Simulation summary

Crystal & Space group & System & Method & Remark & Result & observed \\
\hline
AgCu2AsTe4 & I-42m & +1.6% biaxial strain in the (001) plane & hybrid DFT (HSE06) & - & E_strain 2.381 meV/atom; mean in-plane stress σ∥ (positive = tensile) 0.833 GPa & - \\
Ta3W2Mo & P3m1, no. 156 & - & PET-MAD-S 1.6 (machine-learned potential) & without LO-TO splitting & maximum zone-center phonon frequency (no LO-TO splitting) 197 cm^-1 & - \\
CoRh3O8 & R-3m, no. 166 & - & DFT (r2SCAN) & doubtful: it includes the strain energy of another functional's geometry & energy relative to the composition-weighted average of CoO2 and RhO2 in their R-3m forms 12.49 meV/atom & - \\
Sc4As3Se & Pm-3m, no. 221 & - & r2SCAN+SOC & - & density of states within about 0.2 eV of the Fermi energy 0.221 states/eV per atom & - \\
CuAu-I Ga0.5Al0.5As & - & external pressure of 1 GPa & DFT (PBEsol) & - & calculated lowest direct band-gap energy E_dir 1.082 eV & - \\
hcp Cd & P63/mmc & at 1.5 GPa & DFT (r2SCAN) & - & cell volume per atom 21.4 Å3/atom & Cd (P63/mmc) at ambient pressure: volume = 21.59 Å³/atom (diffraction) \\
ordered Ge0.5Si0.5C & P-6m2, no. 187 & external pressure of 3 GPa & GFN1-xTB (tight binding) & - & cell volume per atom 16.0 Å3/atom & - \\
RbNaTe & P4/nmm & - & SevenNet-0 (machine-learned potential) & doubtful: it relaxed to a cell whose proportions differ from the given one's by over 8%; without LO-TO splitting & maximum zone-center phonon frequency (no LO-TO splitting) 143 cm^-1 & - \\
ordered Mg0.8Zn0.2Se & R-3m, no. 166 & - & DFT (LDA) & - & calculated lowest direct band-gap energy E_dir 1.151 eV & - \\
RbAg2CuS2 & I4/mmm, no. 139 & fixed RbNa2CuS2 cell & hybrid DFT (HSE06) & - & average nearest-neighbour interatomic distance 2.574 Å; average distance from the Ag site to its 4 nearest neighbors 2.764 Å & - \\
KIn2Cu3P2 & R-3m & - & PET-OMAD-S (machine-learned potential) & without LO-TO splitting & maximum zone-center phonon frequency (no LO-TO splitting) 354 cm^-1 & - \\
Ca2Cu4SeS3 & Cm, no. 8 & - & PET-MAD-S 1.6 (machine-learned potential) & - & shear modulus (VRH average) 32.45 GPa; Young's modulus E in the Hill approximation 85.04 GPa; maximum zone-centre vibrational frequency of the computational cell 301.1 cm^-1; energy relative to the composition-weighted average of CaCu2S2 and CaCu2Se2 in their P-3m1 forms 5.840 meV/atom; isotropic Poisson ratio (VRH) 0.310; isotropic aggregate VP 4.977 km s⁻¹ & - \\
anatase TiO2 & I41/amd, no. 141 & - & DFT (r2SCAN) & doubtful: two programs disagree under PBEsol & phonon thermal conductivity perpendicular to the c-axis at 300 K 11.80 W/m-K; average κL at 300 K (isotopically pure) 10.28 W/m-K & TiO2 (I41/amd): thermal conductivity = 13.9 W/(m K) (film, 345 nm, in the basal plane, 295 K, beam-offset time-domain thermoreflectance) \\
Sn3SiGe4 & R3m & - & DFT (PBEsol) & - & formation energy per atom 0.10 eV atom⁻¹ & - \\
Ti3NbN4 & Pm-3m, no. 221 & - & DFT (PBEsol) & - & calculated bandgap energy 0.00 eV & - \\
Hf4InGeN2 & P-6m2, no. 187 & fixed Hf4InSnN2 cell & DFT (r2SCAN) & - & density of states within about 0.2 eV of the Fermi energy 0.364 states/eV per atom & - \\